tetragonal Ti-Cr-Ag compound Ti$_{2}$CrAg(110) surface [P4/mmm], t$_{film}$ = 8.5 Å by DFT-r2SCAN → work function 4.22 eV
Rb2RuI6 [Fm-3m], (111) surface, 19.1 Å film by DFT-HSE06 → electron affinity 4.95 eV
monoclinic calcium platinum germanide (CaPtGe) [P2$_{1}$/c] by DFT-PBEsol → volume 20.2 Å³ per atom [lab value: CaPtGe (Pnma): volume 19.59 Å³/atom (diffraction)]
triclinic MoNbS$_{2}$Se$_{2}$ [P$\bar{1}$] by r²SCAN+rVV10 → lattice constant a 3.332 Å, lattice constant b 5.756 Å, lattice constant c 12.96 Å
Pu3Ga [Pm-3m], (111) surface, 10.3 Å film by DFT-PBEsol (remark: not the ground state) → density of states within about 0.2 eV of the Fermi level 3.752 states/eV per atom, spin polarisation near the Fermi level 73.27 %
thortveitite-type calcium pyroarsenate(110) surface [C2/m], t$_{film}$ = 16.6 Å by DFT-HSE06 → mean distance to the nearest neighbour 1.785 Å, distance between the film's outermost nuclei 15.52 Å, shortest distance between two atoms 1.654 Å
tetragonal rubidium lithium zinc selenide (RbLiZnSe$_{2}$) [I$\bar{4}$m2] by DFT-PBEsol → theoretical band gap 1.86 eV
rhombohedral palladium telluride (Pd$_{3}$Te$_{8}$) [R$\bar{3}$] by HSE12s → density of states within about 0.4 eV of the Fermi level 0.438 states/eV per atom
cubic gold tin antimonide (AuSnSb) [F$\bar{4}$3m], Bi atom occupying a Sb lattice site (BiSb), 1 out of 8 by mBEEF (remark: doubtful: it includes the strain energy of another functional's geometry) → substitution energy 0.01 eV
monoclinic Mg-Y-In compound Mg$_{2}$YIn$_{3}$ [C2/m], Sn atom occupying an In lattice site (SnIn) (next to 4 In, 4 Mg and 4 Y), 1 out of 18 by DFT-HSE06 → substitution energy -0.19 eV
Heusler AlAu$_{2}$Sc(110) surface, t$_{film}$ = 6.9 Å by vdW-DF-cx → theoretical band gap 0.00 eV [lab value: bulk AlAu2Sc (Fm-3m): band gap 0 eV (a metal, no gap)]
monoclinic iron(II) niobate (FeNb$_{2}$O$_{6}$) [C2/m], (010)-oriented surface, t$_{film}$ = 3.7 Å by HSEsol → ionization potential 5.81 eV